Calculated properties

When Pt₂CoFe (P4/mmm) is calculated with MACE-MPA-0 (machine-learned potential), the mean atomic volume is 13.8 A^3/atom.
When thallium bismuth selenide (R-3m) is calculated with r2SCAN, the calculated energy gap is 0.46 eV.
When Mo₃TiGe₈ (Pm) (uniaxial [100] strain of -1%) is calculated with PBE, the DOS within ~0.4 eV of EF is 0.364 states/eV per atom.
When Ni₂SO (P4/mmm) is calculated with PBE (remark: doubtful), the DOS within ~0.2 eV of EF is 0.801 states/eV per atom and the average vF is 4.750 10⁵ m/s.
When dihafnium sulfide (P6₃/mmc) (+1.5% (11-20) biaxial strain) is calculated with r2SCAN, the calculated energy gap is 0.00 eV.
We ran r2SCAN on NiFeB₂ (Amm2) (applied [001]–[010] shear of +0.75%) and found that its magnetic moment per atom is 0.35 μ_B/atom.
We ran LDA on TiSiC2 (P3m1) (-1.2% biaxial strain in the (0001) plane) and found that its hole effective mass (harmonic mean over directions) is 0.795 mₑ, its strain energy is 3.240 meV/atom and its avg. in-plane stress (+ = tension) is -3.927 GPa.
When a 2D form of BiSbTe₃ is calculated with PBEsol, the average nearest-neighbour interatomic distance is 3.039 Å, the thickness d from the bottommost to the topmost atom is 7.427 Å, the length of lattice vector a is 4.293 Å and the ⟨dNN⟩ (Bi site, 6-fold coordination) is 3.131 Å.
When Co₂CuAs₂O₈ (P1) is calculated with PBE+U, the mean atomic volume is 12.7 A^3/atom.
When WTaGe2Si2 (P4mm) is calculated with r2SCAN, the DOS within ~0.2 eV of EF is 0.219 states/eV per atom.
We ran PBE+D3(BJ) on ScB₇N₈ (Cmm2) and found that its conduction-band effective mass is 0.73 mₑ.
When ordered GeS₀.₅Se₀.₅ (R-3m) is calculated with SevenNet-l3i5 (machine-learned potential), the mean atomic volume is 21.6 A^3/atom.
We ran LDA on tin dioxide (Fd-3m) (remark: without LO-TO splitting) and found that its highest-frequency Γ mode without LO–TO splitting is 971 cm^-1. In the lab, SnO2 (rutile, P42/mnm) shows a highest zone-centre phonon of 782 cm⁻¹ (single crystal, B2g).
When Zn₅MgO₆ (Cm) (uniaxial [001] strain of +3.6%) is calculated with PBE, the conduction-band effective mass is 0.18 mₑ.
When B1 thallium(I) chloride is calculated with GW (G0W0 from PBEsol), the calculated lowest direct band-gap energy E_dir is 3.400 eV. In experiments on TlCl (Pm-3m), the smallest direct gap is 3.42 eV.
We ran PBEsol on Na₄SeSO₈ (F222) (-3.6% strain along [100], no Poisson relaxation) and found that its calculated lowest direct band-gap energy E_dir is 3.962 eV.
When rock-salt lead selenide is calculated with AM05, the ν_VRH is 0.256, the longitudinal acoustic velocity (polycrystalline average) is 3.299 km/s, the aggregate shear-wave velocity VS is 1.890 km/s and the ΘD (elastic) is 204.1 K. Experiment gives it a Poisson's ratio of 0.291 (isotropic average of measured elastic constants), a longitudinal speed of sound of 3220 m/s (NaCl type), a transverse speed of sound of 1750 m/s, or 1.75 km/s (300 K, ultrasonic pulse-echo) and a Debye temperature of 153 K (rock salt, ceramic, calorimetric, low-temperature heat capacity).
We ran Tersoff (force field) on zinc-blende Si₀.₅Ge₀.₅ (F-43m) and found that its energy difference ΔE with respect to the Cm phase is 1.01 meV/atom.
When a 2D form of CaH₂O₂ is calculated with PBEsol+D3(BJ), the EA is 0.63 eV.
We ran PBEsol on Ruddlesden-Popper barium orthostannate (I4/mmm) and found that its calculated lowest direct band-gap energy E_dir is 2.996 eV.
When L12 Ag₃Mg is calculated with r2SCAN, the E_f is -0.13 eV atom⁻¹.
When Co₃W₃Ge₂Si (P-62m) is calculated with PET-OMat-S (machine-learned potential), the mean atomic volume is 13.2 A^3/atom.
When a 2D form of ordered Sn₀.₅Ge₀.₅Se (in-plane εxx = εyy = +1.2%) is calculated with GLLB-SC, the hole effective mass (harmonic mean over directions) is 0.419 mₑ.
We ran vdW-DF-cx on magnesium germanium arsenide (Pna2₁) and found that its hole effective mass (harmonic mean over directions) is 0.154 mₑ.
We ran r2SCAN on Ga₃In₃P₅As (P3m1) (applied [1-100]–[0001] shear of +3%) and found that its calculated lowest direct band-gap energy E_dir is 0.471 eV.
When NiPtRu₂ (P4/mmm) (uniaxial [100] strain of +2.4%) is calculated with PET-OMat-S (machine-learned potential), the mean atomic volume is 13.7 A^3/atom.
We ran WC on GeSi₂ (P3m1) and found that its calculated energy gap is 0.45 eV.
We ran MS2 on HgCdSe2 (P3m1) (at 2 GPa) and found that its mean atomic volume is 28.0 A^3/atom.
We ran PBEsol on ordered Hf₀.₅Zr₀.₅SiS₄ (I-4m2) and found that its conduction-band effective mass is 0.35 mₑ.
When Ge2Sb2Te5 (Cm) (+2% biaxial strain in the (001) plane) is calculated with PBE, the mean atomic volume is 33.3 A^3/atom.
When NiCoTaSi₂ (I-4m2) is calculated with PBEsol, the ρλ along the c-axis is 46.52 10⁻¹⁶ Ω m².
When InB₃N₄ (Imm2) is calculated with r²SCAN+D3(BJ), the calculated energy gap is 0.29 eV.